Computed values

rSCAN gives a sheet of CuTe an electron work function of 4.75 eV.
DFT (PBE) predicts that the neutral V_Hf defect in a sheet of HfS2 (36 atoms/cell) has an electron work function of 6.55 eV.
vdW-DF-cx gives the N_C defect in a sheet of Nb2CS2 (with 25% nitrogen) an electron work function of 5.58 eV.
PBE+D3(BJ) predicts that a 2D sheet of TaS2 (No. 166) (2 layers thick) has an electron work function of 5.06 eV. Experiment gives TaS2 (P63/mmc) a work function of 5.6 eV.
DFT (PBEsol) gives BaCo2As2 (101) (No. 139) (11.0 Å thick layer) an electron work function of 4.09 eV.
DFT-LDA gives a (010) film of PtSi (about 7 Å thick, with Co for the outermost Pt) (remark: doubtful) an electron work function of 4.79 eV.
DFT (PBEsol) gives the (010) surface of TiTaAl6 (C2/m) (5.7 Å film) an electron work function of 4.44 eV.
r2SCAN meta-GGA predicts that a 2D sheet of PdBr2 (No. 166) (2 layers thick) has an electron work function of 5.65 eV.
DFT-LDA gives MnNiP (010) (No. 62) (5.2 Å thick layer) an electron work function of 4.59 eV.
PBE+D3 gives BaPSe3 (010) (No. 14) (12.2 Å thick layer) an electron work function of 4.31 eV.
r2SCAN meta-GGA predicts that a 2D sheet of TaWS4 (No. 8) (2 layers thick) has an electron work function of 6.01 eV.
DFT (PBEsol) predicts that the (100) surface of OsO2 (P42/mnm) (4.5 Å film) has an electron work function of 5.33 eV.